| Formula | Symmetry | System | Functional | Remark | Computed band-gap energy [eV] | measured |
|---|---|---|---|---|---|---|
| Sc2Ir3Ga | P-3m1 | (10-10) slab, 11.5 Å slab | r²SCAN+SOC | - | 0.00 | - |
| MgHgZnS3 | Imm2 | - | SG4 | - | 1.18 | - |
| ordered W0.5Mo0.5AlN2 | P3m1 | (11-20) slab, 4.5 Å slab | HISS | - | 0.74 | - |
| LaPSe | Pnma | - | HISS+SOC | - | 0.56 | - |
| monoclinic CoGeO3 | - | (001) slab, 9.9 Å slab | DFT (PBEsol) | doubtful: the gap is so narrow that the bands may be crossed or inverted | 0.13 | - |
| YGaAl2 | P4/mmm | - | DFT-LDA | - | 0.00 | - |
| ZnGaSnSb3 | Imm2 | (100) slab, 8.8 Å slab | hybrid DFT (HSE06) | - | 0.00 | - |
| Hf2TaIr | P4/mmm | (110) slab, 9.2 Å slab | r²SCAN+rVV10 | - | 0.00 | - |
| Zr2Sb | I4/mmm | (100) slab, 4.1 Å slab | r²SCAN+SOC | - | 0.00 | - |
| Sc2C | P-3m1 | (11-20) slab, 11.5 Å slab | HSEsol | - | 0.00 | - |
| TlCO2H | Pnna | (001) slab, 8.7 Å slab | hybrid DFT (HSE06) | - | 4.22 | - |
| KNaGdTaO5 | P4/nmm | (100) slab, 5.6 Å slab | hybrid DFT (HSE06) | - | 4.13 | - |
| Ni3Cd4 | I4/mmm | - | DFT (PBEsol) | - | 0.00 | - |
| TlCl3 | C2/m | - | DD-r²SCANH | - | 4.57 | - |
| CaAuBi2 | I4/mmm | (100) slab, 9.4 Å slab | hybrid DFT (HSE06) | - | 0.00 | - |
| Ag4Cu | R-3m | (10-11) slab, 9.8 Å slab | DFT (PBEsol) | - | 0.00 | - |
| YPt2Cu | I4/mmm | (100) slab, 6.1 Å slab | DFT (PBEsol) | - | 0.00 | - |
| Ga2Te5 | Cmc21 | - | TPSSh | - | 1.31 | Ga2Te5 (I4/m): smallest direct gap 1.36 eV (film, optical absorption corrected for scattering) |
| SbAt3 | R-3 | 2D slab, N = 3 layers | HSE06+D3(BJ) | - | 2.00 | - |
| KNa2P | Pmmn | (100) surface, 19.6 Å film | DFT-LDA | doubtful: the gap is so narrow that the bands may be crossed or inverted | 0.11 | - |
| Cd4S3Se | Cm | - | GW (G₀W₀@HSE06) | - | 1.95 | - |
| CaBiO3 | P21/c | (010) slab, 12.0 Å slab | hybrid DFT (HSE06) | - | 3.00 | - |
| B2CS | I-42d | - | DFT (PBEsol) | - | 1.17 | - |
| Co4Pt3 | I4/mmm | (101) slab, 7.9 Å slab | r²SCAN+rVV10 | - | 0.00 | - |